First-principles data

As measured, CsCdCl3 (6-layer polytype, P63/mmc) has a formation enthalpy of -873 kJ/mol (powder, 298.1 K, solution calorimetry). At the SevenNet-0 (machine-learned potential) level, cubic cesium cadmium trichloride (#221) shows an enthalpy of formation of -1.6 eV per atom. According to PET-MAD-S 1.6 (machine-learned potential), alpha-ditantalum carbide (#164) (under biaxial strain of +2.4% in the (0001) plane, other dimensions fixed) has an E(ε) − E(0) of 28.83 meV per atom and an average in-plane stress (tensile positive) of 13.42 GPa. According to DFT-PBE, tetragonal ordered Sc₀.₅Al₀.₅N (#123) (+0.8% (110) biaxial strain) has a theoretical direct gap Eg,dir of 0.750 eV. According to BLYP, trigonal Na₂PdC₂ (#164) has a mh* (harmonic average over directions) of 0.865 m₀. At the PET-OMat-S (machine-learned potential) level, trigonal AgCuCl₂ (#156) (-2.4% (0001) biaxial strain) shows a frequency of the lowest Γ-point optical mode (negative values denote imaginary frequencies) of 21.11 cm⁻¹. As measured, unstrained MgO (Fm-3m) has a band gap of 7.7 eV (approximate). According to HSE06@PBE, rock-salt magnesium monoxide (+1.5% (111) biaxial strain) has a theoretical direct gap Eg,dir of 6.160 eV. According to DFT (LDA), CaYGaO4 (I4mm) (remark: doubtful: it includes the strain energy of another functional's geometry) has an enthalpy of formation of -3.0 eV per atom. Experimentally, PbTe (Fm-3m) has a shear modulus of 22 GPa (cubic, polycrystal, 293 K, isotropic average from single-crystal data), a Young's modulus of 58 GPa, a C11 of 105.3 GPa (rock salt, 300 K), a C12 of 7.7 GPa (single crystal, 298 K, adiabatic), a C44 of 13 GPa (rock salt, 300 K) and a Poisson's ratio of 0.26. According to DFT-PBE, altaite (lead monotelluride) has a Hill shear modulus of 24.38 GPa, a polycrystalline Young's modulus (Hill) of 60.50 GPa, an elastic constant C11 of 105.8 GPa, an elastic constant C12 of 5.42 GPa, an elastic constant C44 of 14.35 GPa and a polycrystalline Poisson's ratio ν (Hill average) of 0.241.